Calculated properties

cadmium diphosphide in Pna2$_{1}$ / HSE06 / calculated E$_{g}$^dir 2.41 eV / calculated band gap including spin-orbit coupling 2.11 eV / calculated density 4.11 g/cm^3 / ΔE vs. competing phases -58 meV/atom; vs experiment: density 4.19 g/cm³ (α, single crystal, directly measured density); CdP2 (P43212): band gap 2.02 eV (single crystal, 293 K)
CaTl$_{4}$Cl$_{6}$ in R-3c / r²SCAN+rVV10 / ΔE$_{f}$ -1.6 eV atom⁻¹
Hg$_{2}$MgSe$_{3}$ in Imm2 / r²SCAN+rVV10 / volume per atom 28 Å³ per atom
Sc$_{4}$Ba$_{3}$O$_{9}$ in R-3m, Na$_{\mathrm{i}}$ center / r²SCAN, against HSE06's band edges (remark: with a trapped carrier that spread in a larger cell) / E$_{C}$ − E$_{D}$ 0.48 eV / distance of the deepest charge transition level from the closer band edge 0.48 eV